DFT results

Crystal	Symmetry	Case	Functional	Remark	Result	lab value
Hf3Al2YC5N	#1	-	PBEsol	-	enthalpy of formation -0.46 eV/atom	-
Ir8Mn	#139	-	vdW-DF-cx	-	N(E) within ~0.2 eV of EF 0.901 states/eV per atom; degree of spin polarisation around EF 1.54 %; max. atomic spin moment ms 2.352 μ_B	-
Sn2InAg8	#12	-	r²SCAN	-	enthalpy of formation 0.03 eV/atom	-
ZnHg2Mg3Te6	#8	-	LDA	doubtful: it includes the strain energy of another functional's geometry	enthalpy of formation -0.48 eV/atom	-
K3SF	Pm-3m	-	LDA	-	enthalpy of formation -2.03 eV/atom	-
MgPb4Se2Te3	#107	-	PET-OMat-S (machine-learned potential)	-	enthalpy of formation -0.53 eV/atom	-
Pt3Pu	#123	-	PBEsol+SOC	not the ground state	total magnetic moment per atom 0.00 μB per atom	-
Zn4Sn2SSe5	#8	-	PBEsol	-	enthalpy of formation -0.51 eV/atom	-
Zn4AlGaO7	P63/mmc	+3% biaxial strain in the (0001) plane	r²SCAN	-	computed band gap 1.76 eV	-
In2Ga2BAs5	Cm	-2% uniaxial strain along [100]	MACE-MPA-0 (machine-learned potential)	-	ΔE vs. the undeformed cell 2.747 meV per atom; applied uniaxial stress (σ > 0 for tension) -1.845 GPa	-
KNaSr2Cl6	R3	-2.4% biaxial strain in the (10-10) plane	OFR2	-	electron effective mass m* 0.45 m_e	-
monoclinic NbTe2	#12	(100)-plane biaxial strain: -0.5%	PET-OMat-S (machine-learned potential)	-	ΔE vs. the undeformed cell 0.270 meV per atom; average of the two in-plane principal stresses (tension taken as positive) -0.320 GPa	-
Au2CdSiS3Te	Cm	-	HSE06	-	computed band gap 1.02 eV	-
CsAsCl6	#216	with the lattice vectors of CsVCl6	PET-OMat-S (machine-learned potential)	-	bulk elastic modulus 6 GPa	-
GaFe7	#139	-	PET-OMat-S (machine-learned potential)	-	lowest optical phonon frequency at Γ (imaginary shown as negative) 138.1 1/cm	-
CdIrNiGa	F-43m	-	HSE06	-	cell volume per atom 14.6 Å³/atom	-
Mg6SnAl	P4/mmm	-	LDA	-	cell volume per atom 20.8 Å³/atom	-
TlK2PO4	#44	(001)-plane biaxial strain: +0.75%	DD-RSH-CAM	-	computed minimum direct band gap 6.785 eV	-
Fe2CrCSn	#123	-	LDA	doubtful: it includes the strain energy of another functional's geometry	enthalpy of formation 0.06 eV/atom	-
Ag5SbS4	#12	+1% [100] uniaxial strain	MACE-MPA-0 (machine-learned potential)	-	cell volume per atom 20.6 Å³/atom	unstrained Ag5SbS4 (Cmc21): volume 20.80 Å³/atom (diffraction)
Au2Cs4AsP	#38	-	r²SCAN	-	harmonic mean of the directional hole effective masses 0.895 m_e	-
CuAu7	#69	-	HSE06	-	enthalpy of formation -0.02 eV/atom	-
SrOsF6	R-3m	on the lattice of BaOsF6	PBEsol	-	mean NN distance 2.059 angstrom; average Sr-site bond length (12 nearest neighbors) 2.813 angstrom	-
CoBaSe2O8	#148	FM configuration	PBEsol	-	max. atomic spin moment ms 2.468 μ_B	-
beta-MoSi2	P6222	-1% uniaxial strain along [11-20]	mTASK	-	strong-absorption edge at α = 10 × 10⁴ cm⁻¹ 1.554 eV; reflectance R at λ = 589 nm 52.57 %; refractive index at 589 nm 5.803; extinction coefficient at 589 nm 1.631; refractive index at 193 nm 3.119; extinction coefficient at 193 nm 3.461	unstrained MoSi2 (C11b, I4/mmm): refractive index 2.282 (single crystal, at 288.3 nm, along c, ellipsometry)
Al2YLa	#225	-	PET-OMat-S (machine-learned potential)	-	enthalpy of formation -0.39 eV/atom	-
TiZrPb2N4	#99	with the lattice vectors of Ba2ZrTiN4	HSE06	-	computed minimum direct band gap 0.999 eV; harmonic mean of the directional hole effective masses 0.303 m_e	-
C11H8BrN3O	#2	external pressure of 2 GPa	HSE06+D3	-	lattice parameter along the a axis 5.665 angstrom; lattice constant b 6.988 angstrom; cell parameter along the c axis 13.02 angstrom; calculated density 2.004 g/cm3; mean NN distance 1.176 angstrom; smallest first-neighbour distance of bromine 1.877 angstrom	C11H8BrN3O (P-1): a = 5.84, b = 7.332, c = 13.336 Å (single crystal, 120 K, single-crystal X-ray diffraction, on the paper's own axes)
Ga2Te5	#87	+1% [100] uniaxial strain	HSE06	-	cell volume per atom 32.8 Å³/atom	-
AlFeSrSe4	#125	external pressure of 1 GPa	WC	-	total magnetic moment per atom 0.65 μB per atom	-
Sc2OsNi	P4/mmm	-	LDA	-	cell volume per atom 15.3 Å³/atom	-
PdCo5Fe	#160	-1.6% [11-20] uniaxial strain	r²SCAN	-	N(E) within ~0.2 eV of EF 0.812 states/eV per atom; degree of spin polarisation around EF -66.36 %; max. atomic spin moment ms 2.825 μ_B	-